Calculated properties

GaAlNP (space group P3m1) | PET-OMat-S (machine-learned potential) (remark: without LO-TO splitting) | highest Γ-point phonon frequency 522 cm⁻¹
hexagonal close-packed Ta | PET-OMat-S (machine-learned potential) | atomic volume 18.8 Å³/atom; vs experiment: Ta (P-421m): volume 18.41 Å³/atom (diffraction)
trigonal TiS<sub>2</sub> (space group No. 164) | PBE+D3(BJ) | DOS within ~0.2 eV of E<sub>F</sub> 0.178 states/eV per atom | Fermi velocity averaged over the Fermi surface 3.330 10⁵ m/s
L10 NiPt (space group P4/mmm) | WC | DOS within ~0.2 eV of E<sub>F</sub> 1.595 states/eV per atom | Fermi velocity averaged over the Fermi surface 3.152 10⁵ m/s | electron spin polarization in an energy window around E<sub>F</sub> -33.79 % | largest atomic spin magnetic moment 0.599 μB; vs experiment: Ni0.5Pt0.5 (alloy, Fm-3m): ordered moment 0.28 μB (for Ni, magnetic diffuse neutron scattering)
orthorhombic Hf<sub>2</sub>ZrTiO<sub>8</sub> (space group No. 25) | DFT-PBEsol (remark: doubtful: it includes the strain energy of another functional's geometry) | E<sub>form</sub> -3.43 eV/atom
cubic BaZnFeH<sub>6</sub> (space group No. 216) | SevenNet-0 (machine-learned potential) | atomic volume 11.0 Å³/atom
monoclinic VW<sub>3</sub>CN<sub>3</sub> (space group No. 8) | DFT-PBEsol | mass per unit volume 12.44 g/cm³ | nearest-neighbor distance averaged over all atoms 1.970 Å | lattice constant a 11.94 Å | cell length b 2.948 Å | lattice parameter c 5.097 Å | angle between the a and c axes of the conventional cell 102.4 degrees
hexagonal HfSiC<sub>2</sub> (space group No. 186) | DFT-PBE | lattice constant a 3.309 Å | lattice parameter c 11.18 Å | mass per unit volume 7.224 g/cm³ | nearest-neighbor distance averaged over all atoms 1.976 Å | minimum first-shell distance around C 1.901 Å | longest center-to-vertex distance in the C coordination polyhedron 2.222 Å
trigonal CdSb<sub>4</sub>Te<sub>7</sub> (space group No. 164) | DFT (LDA) | E<sub>form</sub> -0.15 eV/atom
tetragonal Ni<sub>4</sub>MnGe<sub>3</sub> (space group No. 139) | SevenNet-0 (machine-learned potential) | wavenumber of the lowest-lying optical phonon at the Brillouin zone centre (negative if imaginary) -98.21 cm⁻¹
tetragonal ordered In<sub>0.5</sub>Al<sub>0.5</sub>Sb (space group No. 115), 4 GPa | HSE06@PBE | computed band gap E<sub>g</sub> 1.32 eV
rhombohedral Sc<sub>2</sub>InGaO<sub>6</sub> (space group No. 146) | HSEsol | computed band gap E<sub>g</sub> 5.38 eV
orthorhombic LaYCuO<sub>4</sub> (space group No. 39), (010)-plane biaxial strain: -2.4% | DFT-PBE | longest center-to-vertex distance in the La coordination polyhedron 2.829 Å | relative change in the (010) interplanar spacing 2.382 %
orthorhombic ScPb<sub>2</sub>NbO<sub>6</sub> (space group No. 38) | LAK | computed band gap E<sub>g</sub> 3.16 eV; vs experiment: ScPb2NbO6 (alloy, Pm-3m): band gap 3.2 eV (optical absorption edge)
trigonal NaPSeTe (space group No. 156) | HSE06@PBE | computed minimum direct band gap 0.332 eV
orthorhombic RbVFeF<sub>7</sub> (space group No. 63) | DFT (r2SCAN) | largest atomic spin magnetic moment 3.980 μB
cubic Li<sub>2</sub>AgBi (space group No. 225) | vdW-DF-C09 | computed band gap E<sub>g</sub> 0.00 eV
hexagonal TiReS<sub>2</sub>Se<sub>2</sub> (space group No. 187), (0001)-plane biaxial strain: -0.75% | PBE+D3(BJ) | DOS within ~0.2 eV of E<sub>F</sub> 0.720 states/eV per atom | electron spin polarization in an energy window around E<sub>F</sub> 44.89 % | ΔE vs. the undeformed cell 1.277 meV atom⁻¹ | mean in-plane normal stress in the tension-positive convention -1.061 GPa
ringwoodite (Mg<sub>2</sub>SiO<sub>4</sub>) | DFT-PBEsol | atomic volume 9.4 Å³/atom; vs experiment: volume 9.36 Å³/atom (diffraction)
Ni4GeSi3 (space group R3), +3.6% shear strain between [11-20] and [0001] | DFT-PBEsol | DOS within ~0.2 eV of E<sub>F</sub> 0.344 states/eV per atom | ΔE vs. the undeformed cell 1.672 meV atom⁻¹ | τ 1.183 GPa
monoclinic Ba<sub>2</sub>Bi<sub>2</sub>O<sub>5</sub> (space group No. 14), (001)-plane biaxial strain: -2.4% | DFT (r2SCAN) | mean in-plane normal stress in the tension-positive convention -2.896 GPa
trigonal MgCdZn<sub>2</sub>O<sub>4</sub> (space group No. 156), (0001)-plane biaxial strain: +2.25% | DFT (r2SCAN) | atomic volume 13.2 Å³/atom
rock salt CuCl | PBE0 | computed minimum direct band gap 3.786 eV; vs experiment: CuCl (sphalerite, F-43m): band gap 3.4 eV (4.2 K, direct)
trigonal Ni<sub>9</sub>Al<sub>2</sub>Ge (space group No. 164) | vdW-DF2 | largest atomic spin magnetic moment 0.176 μB
NiS (space group Cmc21), on the lattice of MnS | DFT-PBE | DOS within ~0.4 eV of E<sub>F</sub> 1.373 states/eV per atom | largest atomic spin magnetic moment 0.689 μB; vs experiment: unstrained NiS (P63/mmc): ordered moment 1.45 μB (powder, for Ni, 4.2 K, neutron diffraction)
orthorhombic KScHf<sub>2</sub>O<sub>6</sub> (space group No. 38) | r2SCAN+D3(BJ) | orientationally averaged effective hole mass (harmonic average) 1.815 mₑ
SnGeSe2, sheet, +1.2% biaxial strain in its plane | rev-vdW-DF2 | ionization energy 5.12 eV
monoclinic KCrAs<sub>2</sub>S<sub>7</sub> (space group No. 5), (001)-plane biaxial strain: +0.8% | DFT-PBE | computed band gap E<sub>g</sub> 0.57 eV
rhombohedral ordered Hg<sub>0.5</sub>Zn<sub>0.5</sub>Se (space group No. 166), lattice parameters set to PbZnSe<sub>2</sub> values | DFT-PBEsol | computed band gap E<sub>g</sub> 0.00 eV
alpha-quartz SiO<sub>2</sub> | SevenNet-l3i5 (machine-learned potential) | atomic volume 13.4 Å³/atom; vs experiment: volume 12.55 Å³/atom (diffraction)
rhombohedral HfSiO<sub>4</sub> (space group No. 166), (0001)-plane biaxial strain: -1.5% | DFT-PBE | ΔE vs. the undeformed cell 4.651 meV atom⁻¹ | mean in-plane normal stress in the tension-positive convention -2.024 GPa
orthorhombic HfGe<sub>2</sub>SiO<sub>8</sub> (space group No. 65) | DFT-PBE | orientationally averaged effective hole mass (harmonic average) 1.727 mₑ